Calculated properties

| crystal | space group | lab value | theory | elastic constant C33 [GPa] | elastic constant C44 [GPa] | elastic constant C66 [GPa] |
|---|---|---|---|---|---|---|
| KNbO3 | Pm-3m | C44 90 GPa (cubic perovskite) | optB88-vdW | 399 | 94.6 | 94.6 |
| sillenite-type Bi12TiO20 | - | C44 24 GPa (295 K) | DFT-LDA | 140 | 28.2 | 28.2 |